Computed values

At the HSE06@PBE level, cubic ordered Ga$_{0.75}$Al$_{0.25}$N (space group #215) (uniaxially strained by +1% along [111]) shows a calculated band gap of 3.32 eV. In experiments on Ga0.75Al0.25N (alloy, amorphous), the optical gap is 4.1 eV (film, from transmission cutoff near 300 nm, UV-visible transmission).
At the HSE06@PBE level, pyrite-type HAlO$_{2}$ shows a calculated band gap of 7.41 eV.
At the PBEsol+D3(BJ) level, orthorhombic AlIn$_{2}$As$_{2}$Sb (space group #44) (uniaxially strained by +1% along [001]) (remark: doubtful: so small a gap may close between the k-points) shows a calculated band gap of 0.07 eV.
According to HSE06@PBE, AuSbSSe (space group R3m) (at 4 GPa) has a calculated band gap of 0.80 eV.
At the GW (G₀W₀@PBE) level, trigonal LuLaO$_{3}$ (space group #156) (remark: doubtful) shows a calculated band gap of 4.68 eV. When LuLaO3 (Pnma) is measured, the optical gap is 5.6 eV (at an unstated temperature, on a single crystal).
At the HSE06@PBE level, monoclinic SnZrSr$_{2}$O$_{6}$ (space group #12) (-0.75% equibiaxial strain in (001)) shows a calculated band gap of 5.66 eV.
At the PBE0 level, Al2Se2ClBr (space group Pmm2) shows a calculated band gap of 2.70 eV.
According to HSE06@PBE, monoclinic ordered Hf$_{0.5}$Zr$_{0.5}$O$_{2}$ (space group #12) has a calculated band gap of 5.44 eV.
According to DFT-PBE, monoclinic GaMn$_{3}$ (space group #11) (+1% biaxial strain in (010), no Poisson relaxation) has a calculated band gap of 0.00 eV. As measured, unstrained GaMn3 (tetragonal DO22, I4/mmm) has a band gap of 0 eV (a metal, no gap).
At the DFT-HSE06 level, In2GaAlP4 (space group Cm, no. 8) shows a calculated band gap of 2.10 eV. Experiment gives Al0.25Ga0.25In0.5P (alloy, F-43m) a band gap of 2.25 eV (disordered alloy, at direct-indirect crossover composition).
At the DFT-PBE level, tetragonal WHfO$_{4}$ (space group #123) (uniaxially strained by +0.75% along [001]) shows a calculated band gap of 0.00 eV.
At the DFT-PBE level, orthorhombic ordered Hf$_{0.5}$Zr$_{0.5}$Se$_{2}$ (space group #65) (at a pressure of 4 GPa) shows a calculated band gap of 0.00 eV.